r2SCAN meta-GGA run on Ta5MnRu4 (P4/mmm) finished: volume per atom = 15.4 Å³/atom
r2SCAN+rVV10 run on C8H5CuN7O2 (P-1) finished: volume per atom = 10.8 Å³/atom [measured: volume = 11.48 Å³/atom (294 K, diffraction)]
r2SCAN+U run on Mg0.5Ni1.5V2O7 (P21/c), random substitutional alloy finished: volume per atom = 11.4 Å³/atom
r2SCAN+rVV10 run on Ru0.083Bi1.917Te3 (R-3m), random substitutional alloy finished: volume per atom = 34.6 Å³/atom
r2SCAN+U run on CaTi0.875V0.125O3 (Pnma), random substitutional alloy finished: volume per atom = 11.1 Å³/atom
r2SCAN meta-GGA run on BaSr3Ti4O12 (P4/mmm) finished: volume per atom = 12.1 Å³/atom
r2SCAN meta-GGA run on Cr0.25Hf0.75N (Fm-3m), random substitutional alloy finished: volume per atom = 11.1 Å³/atom
r2SCAN+rVV10 run on Cs2LiGaP2 (Ibam) finished: volume per atom = 26.7 Å³/atom
r2SCAN meta-GGA run on CaAgVO4 (Pnma) finished: volume per atom = 13.8 Å³/atom [measured: volume = 13.83 Å³/atom (diffraction)]
r2SCAN+rVV10 run on Ag2In2Te3Se (C2) finished: volume per atom = 31.9 Å³/atom
r2SCAN meta-GGA run on Mn0.5Ti0.5B2 (P6/mmm), random substitutional alloy finished: volume per atom = 8.3 Å³/atom
r2SCAN meta-GGA run on Sc0.969Al0.031N (Fm-3m), random alloy finished: volume per atom = 11.3 Å³/atom